HSE06+D3(BJ) run on Hf5S6Te4 (P3m1), +0.75% biaxial strain in the (0001) plane finished: calculated band gap = 0.24 eV
DFT-PBEsol run on CdCrF6 (R-3) finished: largest spin moment on one atom = 1.696 μB
DFT (LDA) run on tetragonal Mg2SnS2Te (I4/mmm) (remark: doubtful: it includes the strain energy of another functional's geometry) finished: formation energy = -0.96 eV/atom
vdW-DF-cx run on tetragonal Rh2Co3 (I4/mmm) finished: net magnetic moment = 0.98 μB/atom
HSEsol run on trigonal Ga2NSb (P3m1), under +3% shear between [1-100] and [0001] finished: calculated band gap = 0.00 eV
r2SCAN+D3(BJ) run on trigonal Ti3S2Te4 (P3m1) finished: density of states within about 0.2 eV of the Fermi level = 0.397 states/eV per atom
DFT-PBEsol run on UAs2O6 (P-3m1) (remark: doubtful) finished: hole mass (harmonic mean over directions) = 1.372 m_e
DFT-PBEsol run on FeCo3Si2 (Cm), Cm order with 53% unlike pairs finished: density = 7.704 g/cm³, mean distance to the nearest neighbour = 2.331 Å
DFT-HSE06 run on cubic PuTl3 (Pm-3m), biaxial ε∥ = +1.5%, (111) plane finished: volume = 27.8 Å³/atom
DFT-HSE06 run on orthorhombic AgSbSe (Pnma) finished: calculated band gap = 0.68 eV
LDA (VWN) run on monoclinic Be2Ge2P3Bi (C2) finished: calculated smallest direct gap = 0.594 eV
MACE-MPA-0 (machine-learned potential) run on tetragonal Mn2AlGaN (P4/mmm) finished: lowest optical phonon at the zone centre (negative if imaginary) = 131.9 cm⁻¹
r2SCAN+SOC run on Pd3Cu2In2 (R-3m), +0.5% biaxial strain in the (0001) plane finished: density of states within about 0.2 eV of the Fermi level = 0.343 states/eV per atom
MACE-MPA-0 (machine-learned potential) run on LaY2RhPd2Si3 (Amm2) finished: formation energy = -0.89 eV/atom
rev-vdW-DF2 run on B2 NiGa finished: volume = 12.1 Å³/atom; vs observed: volume 12.02 Å³/atom (diffraction)
MS1 run on monoclinic Y8ON (C2), biaxial ε∥ = +1.5%, (010) plane finished: density of states within about 0.2 eV of the Fermi level = 1.376 states/eV per atom
MACE-MPA-0 (machine-learned potential) run on tetragonal CaTiN2 (I-42d) finished: formation energy = -1.39 eV/atom
DFT-PBEsol run on tetragonal Pb4CdSeTe4 (I4/mmm) finished: bulk modulus = 44 GPa
DFT-PBEsol run on trigonal Co4NiCu (P3m1) finished: density of states within about 0.2 eV of the Fermi level = 1.002 states/eV per atom, spin polarisation near the Fermi level = -67.97 %, largest spin moment on one atom = 1.623 μB
DFT-r2SCAN run on orthorhombic V3GaC (Cmcm), under an applied pressure of 1.5 GPa finished: lattice constant a = 2.969 Å, lattice constant b = 10.13 Å, lattice constant c = 7.927 Å, density = 6.532 g/cm³, mean distance to the nearest neighbour = 2.119 Å, shortest distance from C to its first shell of neighbours = 2.005 Å
DFT (LDA) run on cubic Sr2HfMoO6 (Fm-3m), in the Ba2HfMoO6 lattice finished: net magnetic moment = 0.00 μB/atom
DFT-PBEsol run on monoclinic Zr8Co2N (C2/m), -1.2% strain applied along the [010] axis finished: energy relative to the unstrained cell = 1.292 meV/atom, uniaxial stress, positive in tension = -1.908 GPa
DFT (LDA) run on Sr3BiO6 (R-3), +1% uniaxial strain along [0001] (remark: doubtful: the average over energy may be far from the value at the Fermi level itself, and can even change the other way) finished: density of states within about 0.2 eV of the Fermi level = 1.112 states/eV per atom
rev-vdW-DF2 run on cubic Ag6Bi2SC4O16 (Fd-3) (remark: doubtful: it includes the strain energy of another functional's geometry) finished: formation energy = -0.92 eV/atom